cesium arsenide (Cs3As) in No. 225 by GW (G0W0@PBEsol) => calculated E_g^dir 1.639 eV
In5NP2As2 in No. 160 by PBE => theoretical density 5.210 g/cc, average nearest-neighbour interatomic distance 2.486 angstrom, lattice parameter a 4.157 angstrom, c-axis lattice parameter 51.09 angstrom, average distance from the In site to its first coordination shell 2.542 angstrom
cubic perovskite BaMoO3 in Pm-3m by PET-MAD-S 1.6 (machine-learned potential) => compression modulus 166 GPa
ZrSnO4 in No. 115 by PBE => theoretical density 6.466 g/cc, average nearest-neighbour interatomic distance 2.049 angstrom, lattice parameter a 3.600 angstrom, c-axis lattice parameter 5.428 angstrom, mean O-site bond distance (CN = 2) 2.049 angstrom
Ag3Cu3AlSn in No. 6 by MACE-MPA-0 (machine-learned potential) => V/N 16 Å³ per atom
TiTaNbAl9 in No. 42 by RPBE (remark: doubtful: it includes the strain energy of another functional's geometry) => formation energy from the elements -0.4 eV atom⁻¹
CsCeO2 in No. 123, under uniaxial strain of -1% in the [001] direction by LDA => calculated bandgap energy 0.0 eV
HfSnSSe3 in P3m1 by HSE06@PBE => calculated bandgap energy 1.2 eV
magnesium hafnate (MgHfO3) in No. 155 by PBE (remark: doubtful) => harmonic mean of the directional hole effective masses 1.150 mₑ
Ca3Ru2NiO9 in Cmcm by PBE+U => formation energy from the elements -2.2 eV atom⁻¹
SnPtS4 in No. 10 by rev-vdW-DF2 => harmonic mean of the directional hole effective masses 0.436 mₑ
GeBi3InTe7 in P3m1 by rev-vdW-DF2 => V/N 33 Å³ per atom
Cs2SnGeBr6 in P4/mmm, on the lattice of Cs2SnGeI6 by PBEsol => average nearest-neighbour interatomic distance 3.160 angstrom, mean Br-site bond distance (CN = 2) 3.005 angstrom
monoclinic zirconia in No. 14, -2.25% biaxial strain parallel to (010), zero out-of-plane strain by LDA (remark: doubtful) => average nearest-neighbour interatomic distance 2.029 angstrom, minimum first-shell distance around Zr 2.000 angstrom
Pt2PdNiSi4 in No. 6, under biaxial strain of +2% in the (100) plane by PBEsol => longest Si–neighbour distance in the first coordination sphere 2.734 angstrom, ε_⊥ (normal to the (100) plane) -1.676 %
Pu2C3-type lanthanum sesquicarbide, +1.6% biaxial strain parallel to (001), zero out-of-plane strain by PBE => calculated bandgap energy 0.0 eV; vs experimental value: unstrained La2C3 (I-43d): band gap = 0 eV (a metal, no gap)
WMo3S5Se3 in No. 8, under biaxial strain of -1.5% in the (100) plane by PET-MAD-S 1.6+D3(BJ) (machine-learned potential) => elastic strain energy 6.998 meV/atom, avg. in-plane stress (+ = tension) -4.021 GPa
Cs2LiSbBr6 in No. 38, shear strain of +1.5% between the [001] and [100] directions by PBE => average nearest-neighbour interatomic distance 2.924 angstrom, minimum first-shell distance around Li 2.788 angstrom, longest Li–neighbour distance in the first coordination sphere 3.227 angstrom
chalcopyrite BeSnAs2 in No. 122, under uniaxial strain of +1% in the [110] direction by PET-OMAD-S+D3(BJ) (machine-learned potential) => V/N 21 Å³ per atom
LaPt2GeSn in No. 25 by PBEsol => longest Ge–neighbour distance in the first coordination sphere 2.609 angstrom
cadmoselite (cadmium selenide) by PBEsol+D3(BJ) => Hill shear modulus 13.36 GPa, VRH Young's modulus 37.44 GPa, c11 80.85 GPa, c12 57.95 GPa, c13 48.99 GPa; vs experimental value: shear modulus = 15.3 GPa, Young's modulus = 42.17 GPa (polycrystal, 295 K, from pulse-echo speeds of sound), C11 = 74.1 GPa (hexagonal, single crystal, constant electric field), C12 = 45.16 GPa (hexagonal, single crystal, 298 K), C13 = 39.26 GPa (single crystal, 298 K)
ordered CsCl0.5Br0.5 in No. 99 by AM05 (remark: doubtful: it includes the strain energy of another functional's geometry) => formation energy from the elements -1.8 eV atom⁻¹
Y6ScInN8 in No. 12, shear strain of +5.4% between the [001] and [010] directions by PBE => elastic strain energy 14.23 meV/atom, tangential stress 5.965 GPa
ordered InP0.5As0.5 in No. 115 by LDA => V/N 26 Å³ per atom
ordered Si0.25Ge1.75Mo in No. 6, under biaxial strain of +3% in the (001) plane by PET-OMAD-S (machine-learned potential) => elastic strain energy 28.26 meV/atom, avg. in-plane stress (+ = tension) 9.420 GPa
WMo3S6Se2 in No. 8, at 3 GPa by GFN1-xTB (tight binding) (remark: doubtful: it relaxed to a cell whose proportions differ from the given one's by over 8%) => V/N 17 Å³ per atom
CrB-type SrSi in Cmcm by r2SCAN => V/N 28 Å³ per atom; vs experimental value: volume = 27.64 Å³/atom (diffraction)
ordered Ge0.5Si2.5N4 in No. 6, -3% biaxial strain parallel to (001), zero out-of-plane strain by GFN1-xTB (tight binding) => electron effective mass 0.78 mₑ
Sr2SnZrO6 in No. 123 by PW91 => calculated E_g^dir 2.352 eV
In2Ga2P2SbAs in P1 by PBEsol => V/N 25 Å³ per atom
GeBi4Te7 in No. 164, shear strain of +6.75% between the [11-20] and [1-100] directions by GFN1-xTB (tight binding) => elastic strain energy 11.07 meV/atom, tangential stress 1.704 GPa
Ta2CN in No. 12 by PET-OMAD-S (machine-learned potential) => V/N 11 Å³ per atom